Calculated properties

tetragonal NbNiGe (space group #139); MACE-MPA-0 (machine-learned potential); Voigt–Reuss–Hill shear modulus 69.76 GPa; Hill-averaged Young's modulus 186.1 GPa; C11 251.9 GPa; C12 160.3 GPa; C13 147.0 GPa; C33 271.0 GPa
rhombohedral LuGa2AlO6 (space group #148); MACE-MPA-0 (machine-learned potential); Voigt–Reuss–Hill shear modulus 86.06 GPa; Hill-averaged Young's modulus 219.0 GPa; C11 343.4 GPa; C12 133.6 GPa; C13 69.99 GPa; C33 247.9 GPa
Ca2CdP2 (space group P3m1); PBEsol; Voigt–Reuss–Hill shear modulus 29.72 GPa; Hill-averaged Young's modulus 75.07 GPa; C11 98.38 GPa; C12 40.77 GPa; C13 38.00 GPa
orthorhombic HfNbTi2C4 (space group #65); PET-MAD-S 1.6 (machine-learned potential); Voigt–Reuss–Hill shear modulus 176.0 GPa; Hill-averaged Young's modulus 427.4 GPa; isotropic Poisson ratio (VRH) 0.214; vL (polycrystal) 7.878 km s⁻¹; transverse elastic wave velocity in the polycrystal 4.751 km s⁻¹; θD^el 702.1 K
orthorhombic Zr3SnO8 (space group #71); r2SCAN; Voigt–Reuss–Hill shear modulus 98.64 GPa; Hill-averaged Young's modulus 256.3 GPa; Γ-point frequency of the computational cell's topmost phonon branch 773.3 1/cm; energy of mixing ΔE_mix (reference states: SnO2 and ZrO2, both in space group P42/mnm) 18.98 meV per atom; isotropic Poisson ratio (VRH) 0.299; vL (polycrystal) 7.799 km s⁻¹
orthorhombic BaSrZn2O4 (space group #31); PBEsol; Voigt–Reuss–Hill shear modulus 48.43 GPa; Hill-averaged Young's modulus 125.5 GPa; Γ-point frequency of the computational cell's topmost phonon branch 642.5 1/cm; energy of mixing ΔE_mix (reference states: SrZnO2 and BaZnO2, both in space group Pnma) 10.87 meV per atom; isotropic Poisson ratio (VRH) 0.296; vL (polycrystal) 5.253 km s⁻¹
rhombohedral Ta2W4Nb (space group #166); PET-MAD-S 1.6 (machine-learned potential); Voigt–Reuss–Hill shear modulus 81.06 GPa; Hill-averaged Young's modulus 212.5 GPa; C11 298.8 GPa; C12 136.9 GPa; C13 126.4 GPa; C33 306.7 GPa
tetragonal V2In (space group #139); PET-OMAD-S (machine-learned potential); Voigt–Reuss–Hill shear modulus 68.95 GPa; Hill-averaged Young's modulus 177.1 GPa; C11 204.3 GPa; C12 133.3 GPa; C13 87.78 GPa; C33 208.4 GPa
orthorhombic GaAl4P2As3 (space group #44); PBEsol; Voigt–Reuss–Hill shear modulus 42.79 GPa; Hill-averaged Young's modulus 108.4 GPa; isotropic Poisson ratio (VRH) 0.267; Vickers hardness HV from an empirical formula 6.462 GPa; vL (polycrystal) 6.165 km s⁻¹
orthorhombic iron diselenide; PET-OMAD-S (machine-learned potential); Voigt–Reuss–Hill shear modulus 90.53 GPa; Hill-averaged Young's modulus 219.3 GPa; isotropic Poisson ratio (VRH) 0.211; vL (polycrystal) 5.763 km s⁻¹; transverse elastic wave velocity in the polycrystal 3.486 km s⁻¹; θD^el 456.4 K [lab value: Debye temperature = 366 K (calorimetric, low-temperature limit)]
orthorhombic InAuSb2 (space group #25); PET-OMAD-S (machine-learned potential); Voigt–Reuss–Hill shear modulus 19.09 GPa; Hill-averaged Young's modulus 52.42 GPa; isotropic Poisson ratio (VRH) 0.373; vL (polycrystal) 3.153 km s⁻¹; transverse elastic wave velocity in the polycrystal 1.419 km s⁻¹; θD^el 164.5 K
MgTiAuLi (space group F-43m); PET-MAD-S 1.6 (machine-learned potential); Voigt–Reuss–Hill shear modulus 39.59 GPa; Hill-averaged Young's modulus 102.5 GPa; C11 109.8 GPa; C12 69.60 GPa; C44 62.15 GPa; isotropic Poisson ratio (VRH) 0.294
SrCaO2 (space group I41/amd); vdW-DF-C09; Voigt–Reuss–Hill shear modulus 73.83 GPa; Hill-averaged Young's modulus 180.9 GPa; ΔE relative to R-3m 7.83 meV per atom; isotropic Poisson ratio (VRH) 0.225; vL (polycrystal) 6.919 km s⁻¹
Ag3InGa2O6 (space group C2/m); r2SCAN; Voigt–Reuss–Hill shear modulus 43.19 GPa; Hill-averaged Young's modulus 118.0 GPa; Γ-point frequency of the computational cell's topmost phonon branch 651.9 1/cm; energy of mixing ΔE_mix (reference states: AgInO2 and AgGaO2, both in space group R-3m) 14.55 meV per atom; isotropic Poisson ratio (VRH) 0.366; vL (polycrystal) 5.316 km s⁻¹
rhombohedral HgGa4Bi4Se (space group #160); PBEsol; Voigt–Reuss–Hill shear modulus 18.45 GPa; Hill-averaged Young's modulus 48.34 GPa; C11 68.87 GPa; C12 30.71 GPa; C13 26.41 GPa; C33 76.20 GPa
orthorhombic CaZn2GaAl (space group #44); MACE-MPA-0 (machine-learned potential); Voigt–Reuss–Hill shear modulus 30.93 GPa; Hill-averaged Young's modulus 77.84 GPa; isotropic Poisson ratio (VRH) 0.259; vL (polycrystal) 4.552 km s⁻¹; transverse elastic wave velocity in the polycrystal 2.597 km s⁻¹; θD^el 319.9 K
orthorhombic SnO2 (tin(IV) oxide) (space group #70); PBEsol; Voigt–Reuss–Hill shear modulus 50.01 GPa; Hill-averaged Young's modulus 135.2 GPa; C11 292.0 GPa; C12 71.74 GPa; C13 113.3 GPa; C33 199.3 GPa [lab value: SnO2 (P42/mnm): shear modulus = 98 GPa (polycrystal, ultrasonic), Young's modulus = 263 GPa (298 K)]
W3NbSi8 (space group P4/mmm); PET-OMAD-S (machine-learned potential); Voigt–Reuss–Hill shear modulus 152.6 GPa; Hill-averaged Young's modulus 364.9 GPa; C11 351.4 GPa; C12 123.8 GPa; C13 99.15 GPa; C33 455.7 GPa
hexagonal TaWCN (space group #187); SevenNet-0 (machine-learned potential); Voigt–Reuss–Hill shear modulus 97.54 GPa; Hill-averaged Young's modulus 266.4 GPa; C11 486.0 GPa; C12 277.6 GPa; C13 203.4 GPa; C33 633.1 GPa
orthorhombic Hg4S3Se (space group #31); Stillinger-Weber (force field); Voigt–Reuss–Hill shear modulus 22.73 GPa; Hill-averaged Young's modulus 60.96 GPa; isotropic Poisson ratio (VRH) 0.341; vL (polycrystal) 3.462 km s⁻¹; transverse elastic wave velocity in the polycrystal 1.702 km s⁻¹; θD^el 192.4 K
orthorhombic TaNbC2 (space group #59); MACE-MPA-0 (machine-learned potential); Voigt–Reuss–Hill shear modulus 198.1 GPa; Hill-averaged Young's modulus 501.2 GPa; isotropic Poisson ratio (VRH) 0.265; vL (polycrystal) 7.532 km s⁻¹; transverse elastic wave velocity in the polycrystal 4.260 km s⁻¹; θD^el 628.0 K
rhombohedral InAlS3 (space group #155); PET-OMAD-S (machine-learned potential); Voigt–Reuss–Hill shear modulus 35.88 GPa; Hill-averaged Young's modulus 94.87 GPa; C11 146.8 GPa; C12 73.39 GPa; C13 55.72 GPa; C33 139.4 GPa
CaHgBr2 (space group R-3m); PET-MAD-S 1.6 (machine-learned potential); Voigt–Reuss–Hill shear modulus 3.72 GPa; Hill-averaged Young's modulus 9.37 GPa; C11 24.70 GPa; C12 5.05 GPa; C13 1.97 GPa; C33 5.78 GPa
In4P2AsSb (space group P-4m2); PBEsol; Voigt–Reuss–Hill shear modulus 25.93 GPa; Hill-averaged Young's modulus 67.48 GPa; C11 95.62 GPa; C12 29.60 GPa; C13 44.59 GPa; C33 79.56 GPa
triclinic Bi2Cl2I3Br (space group #1); PET-OMat-S+D3(BJ) (machine-learned potential); Voigt–Reuss–Hill shear modulus 4.85 GPa; Hill-averaged Young's modulus 12.47 GPa; isotropic Poisson ratio (VRH) 0.284
orthorhombic LaPrPt10 (space group #71); PET-OMat-S (machine-learned potential); Voigt–Reuss–Hill shear modulus 77.11 GPa; Hill-averaged Young's modulus 201.8 GPa; Γ-point frequency of the computational cell's topmost phonon branch 214.4 1/cm; energy of mixing ΔE_mix (reference states: PrPt5 and LaPt5, both in space group P6/mmm) 0.029 meV per atom; isotropic Poisson ratio (VRH) 0.308; vL (polycrystal) 4.129 km s⁻¹
triclinic W2SeS2Te (space group #1); SevenNet-0+D3(BJ) (machine-learned potential); Voigt–Reuss–Hill shear modulus 15.51 GPa; Hill-averaged Young's modulus 42.18 GPa; Γ-point frequency of the computational cell's topmost phonon branch 397.1 1/cm; energy of mixing ΔE_mix (reference states: W2S3Te and W2Se3Te, both in space group Cm) 1.403 meV per atom; isotropic Poisson ratio (VRH) 0.360
cubic MgHg3Te4 (space group #215); PBEsol; Voigt–Reuss–Hill shear modulus 12.68 GPa; Hill-averaged Young's modulus 34.42 GPa; Γ-point frequency of the computational cell's topmost phonon branch 241.0 1/cm; energy of mixing ΔE_mix (reference states: HgTe and MgTe, both in space group F-43m) 12.39 meV per atom; isotropic Poisson ratio (VRH) 0.357; vL (polycrystal) 2.887 km s⁻¹
hexagonal Ba3BSbO3 (space group #194); PBEsol; Voigt–Reuss–Hill shear modulus 28.09 GPa; Hill-averaged Young's modulus 70.68 GPa; C11 102.7 GPa; C12 37.83 GPa; C13 26.73 GPa
trigonal In5AlAs3Bi3 (space group #156); PBEsol; Voigt–Reuss–Hill shear modulus 17.21 GPa; Hill-averaged Young's modulus 45.77 GPa; C11 70.01 GPa; C12 35.83 GPa; C13 28.16 GPa; C33 77.78 GPa
tetragonal PdNi3Ge2 (space group #99); PET-OMat-S (machine-learned potential); Voigt–Reuss–Hill shear modulus 32.33 GPa; Hill-averaged Young's modulus 90.95 GPa; C11 185.2 GPa; C12 159.3 GPa; C13 124.9 GPa; C33 282.2 GPa
tetragonal ScAl2N3 (space group #119); PET-OMAD-S (machine-learned potential); Voigt–Reuss–Hill shear modulus 71.07 GPa; Hill-averaged Young's modulus 187.8 GPa; C11 318.0 GPa; C12 66.90 GPa; C13 144.2 GPa; C33 229.9 GPa